[r2SCAN] orthorhombic MoPt3 (space group Pmmn, #59): magnetic moment = 0.0 μB per atom
[r2SCAN] trigonal RaInGeH (space group P3m1, #156): formation energy = -0.5 eV per atom
[HSE06] monoclinic ordered Rb0.5K0.5Sn (space group C2/c, #15): theoretical least direct gap = 1.31 eV
[r2SCAN] tetragonal Fe2CoAl2 (space group I4/mmm, #139): density = 6.19 g/cm³, energy above competing phases = 40 meV/atom, cohesive energy = 4.56 eV/atom, states at Fermi level = 0.55 per eV per atom
[r2SCAN] hexagonal potassium osmate (space group P-62m, #189): largest atomic moment = 0.73 μB, magnetisation = 0.21 T
[PBE] monoclinic lanthanum nickel manganite (space group P21/c, #14): density = 6.83 g/cm³, cohesive energy = 6.04 eV/atom
[r²SCAN+U] orthorhombic Ra2VNF6 (space group Cmmm, #65): largest atomic moment = 1.60 μB, magnetisation = 0.00 T, lead of parallel spins over the best other order = -350 meV per magnetic atom
[HSE06] rhombohedral YInN2 (space group R-3m, #166): theoretical least direct gap = 2.95 eV
[r2SCAN] tetragonal strontium perchlorate (space group I-4, #82): volume = 14 Å³ per atom; vs experiment: Sr(ClO4)2 (Pbca): volume = 14.79 Å³/atom (298 K, diffraction)
[r²SCAN+rVV10] trigonal Mo4O9 (space group P3m1, #156): density = 4.29 g/cm³, energy above competing phases = 247 meV/atom, cohesive energy = 5.71 eV/atom
[r2SCAN] cubic RhBeB (space group F-43m, #216): formation energy = 0.2 eV per atom
[r²SCAN's bands and phonons, by Fröhlich's formula] hexagonal ordered K0.5Na0.5S (space group P63/mmc, #194): Fröhlich coupling α of the more strongly coupled carrier, with r2SCAN's phonons = 3.4
[HSE06] monoclinic Cd2InTaO6 (space group P21/c, #14): volume = 12 Å³ per atom
[PBE] tetragonal BaLaSc2O5 (space group P4/mmm, #123): formation energy = -3.2 eV per atom
[r2SCAN] Sc3Zr3N2S4 (space group R3m): volume = 16 Å³ per atom
[r2SCAN] VPt2Zn (space group I4/mmm): density = 14.58 g/cm³, cohesive energy = 4.98 eV/atom, states at Fermi level = 0.61 per eV per atom